First-principles data

We ran r2SCAN+rVV10 on palladium dioxide (PdO2) in R-3m and found that its volume is 11 Å³ per atom. When HfMo2Si6 in C222 is calculated with vdW-DF-C09, the volume is 14 Å³ per atom. When W2AuPd3 in Pmm2 (+1.6% uniaxial strain along [001]) is calculated with DFT (PBEsol), the volume is 15 Å³ per atom. We ran HSE06 hybrid DFT on GaAl3N2Sb2 in P3m1 and found that its volume is 18 Å³ per atom. When Ag2CuSiTe4 in I-42m is calculated with DFT (PBEsol), the volume is 28 Å³ per atom. We ran HSE06 hybrid DFT on lead sulfide (PbS) in P2_1/m and found that its volume is 31 Å³ per atom. Experiment gives PbS (Fm-3m) a volume of 25.98 Å³/atom (200 K, diffraction). When vanadium trialuminide (VAl3) in Pm-3m (at 12 GPa) is calculated with DFT (PBEsol), the volume is 13 Å³ per atom. We ran HSE06 hybrid DFT on TiWCu in I4mm and found that its volume is 15 Å³ per atom. When FeSn4 in I4/mmm is calculated with HSE06 hybrid DFT, the volume is 22 Å³ per atom. We ran r2SCAN meta-GGA on Ga3Sb2N in Cmc2_1 and found that its volume is 21 Å³ per atom. When YNiB2 in Amm2 (at 2 GPa) is calculated with OFR2, the volume is 13 Å³ per atom. When CaMgAl4 in F-43m is calculated with mBEEF, the volume is 20 Å³ per atom. When HfGaSe in P4/nmm is calculated with HSEsol+SOC, the volume is 18 Å³ per atom. When Ti2InGa in P4/mmm is calculated with DFT (PBEsol), the volume is 17 Å³ per atom. We ran DFT-LDA on Zn2Be3Te5 in I-4m2 and found that its volume is 24 Å³ per atom. When LaCdSi2 in P-3m1 is calculated with DFT (PBEsol), the volume is 22 Å³ per atom. We ran r2SCAN meta-GGA on Ge5Sn in I-4m2 and found that its volume is 25 Å³ per atom. When Hf2MoIn in P4/mmm (at 6 GPa) is calculated with SCAN, the volume is 19 Å³ per atom. When Sn2PbS2I2 in C2/m is calculated with r2SCAN meta-GGA, the volume is 36 Å³ per atom. We ran r2SCAN meta-GGA on Y10PN in P2/m and found that its volume is 29 Å³ per atom. We ran r2SCAN+D3(BJ)-ATM on InB3Sb2As2 in Amm2 (-3% biaxial strain in the (001) plane) and found that its volume is 19 Å³ per atom. We ran rev-vdW-DF2 on 3R-molybdenum ditelluride and found that its volume is 26 Å³ per atom. In experiments on MoTe2 (P63/mmc), the volume is 24.96 Å³/atom (diffraction). When Mg2Ta2O7 in C2/m is calculated with SCAN+rVV10, the volume is 13 Å³ per atom. When Pb4SSe2Te in R3m is calculated with DFT-LDA, the volume is 28 Å³ per atom. We ran r2SCAN meta-GGA on WAlS4 in Cmmm and found that its volume is 19 Å³ per atom. We ran r2SCAN meta-GGA on HfNi5Al4 in P4/mmm and found that its volume is 13 Å³ per atom. When PtCuAl2 in Fm-3m is calculated with BLYP, the volume is 15 Å³ per atom. When Ti2ZnSn in I4/mmm is calculated with rev-vdW-DF2, the volume is 17 Å³ per atom. When Na2HOCl in P4mm is calculated with HSE06+D3(BJ), the volume is 15 Å³ per atom. We ran HISS on Rb2ZnF6 in Fm-3m and found that its volume is 17 Å³ per atom. When 1T-titanium diselenide (+1.2% uniaxial strain along [11-20]) is calculated with rVV10, the volume is 23 Å³ per atom. In experiments on unstrained TiSe2 (P-3m1), the volume is 21.60 Å³/atom (diffraction). When MnMg3Se4 in P-42m is calculated with MACE-MPA-0 (machine-learned potential), the volume is 27 Å³ per atom.